compound & space group & system & method & result & lab value \\
\hline
RbYSe$_{2}$ & No. 194 & - & r²SCAN+rVV10 & volume 30.2 Å³ per atom & - \\
LaMnNi$_{4}$ & No. 194 & - & r2SCAN & largest atomic moment 3.56 μB; magnetisation 0.67 T; size of the spin polarisation at Fermi level 48 %; lead of parallel spins over the best other order 101.2 meV per magnetic atom & LaMnNi4 (alloy, P6/mmm): ordered moment 3.25 μB (for Mn, 30 K, neutron powder diffraction) \\
W$_{2}$MnB$_{2}$ & No. 65 & - & r2SCAN & volume 10.8 Å³ per atom & W2MnB2 (P4/mbm): volume 10.58 Å³/atom (diffraction) \\
Li$_{2}$GaAlS$_{4}$ & No. 82 & - & HSEsol & calculated least direct gap 4.39 eV; density 2.54 g/cm³ & - \\
In2ZrI6 & P21/c & - & r²SCAN+rVV10 & energy to give off solid I 1.04 eV per atom; mass that the first step gives off as I 11.7 % & - \\
silver oxide (Ag$_{2}$O) & No. 12 & ISPIN = 1 & PBE & volume 15.1 Å³ per atom & Ag2O (Pn-3m): volume 17.50 Å³/atom (diffraction) \\
TaFeP & No. 62 & - & r2SCAN & magnetic moment 0.00 μB per atom & - \\
inverse spinel nickel aluminate & No. 74 & - & r²SCAN+U & magnetic moment 0.00 μB per atom & - \\
WC-type vanadium nitride & No. 187 & - & the RPA on formation and cohesion (on PBE's orbitals) & formation energy by the RPA -1.13 eV per atom; cohesive energy by the RPA 6.09 eV per atom & VN (Fm-3m): formation enthalpy -52 kcal/mol (298 K); VN (NaCl type, Fm-3m): cohesive energy 6.24 eV per atom \\
strontium tantalum oxynitride (SrTaO$_{2}$N) & No. 46 & - & HSE06 & magnetic moment 0.00 μB per atom & - \\
K$_{5}$CuSb$_{2}$ & No. 166 & - & r²SCAN+rVV10 & bulk modulus 18 GPa & - \\
Ag$_{3}$BiS$_{3}$ & No. 2 & - & DD-r²SCANH with spin-orbit coupling & excess of the least direct gap over the band gap by DD-r2SCANH 0.13 eV & - \\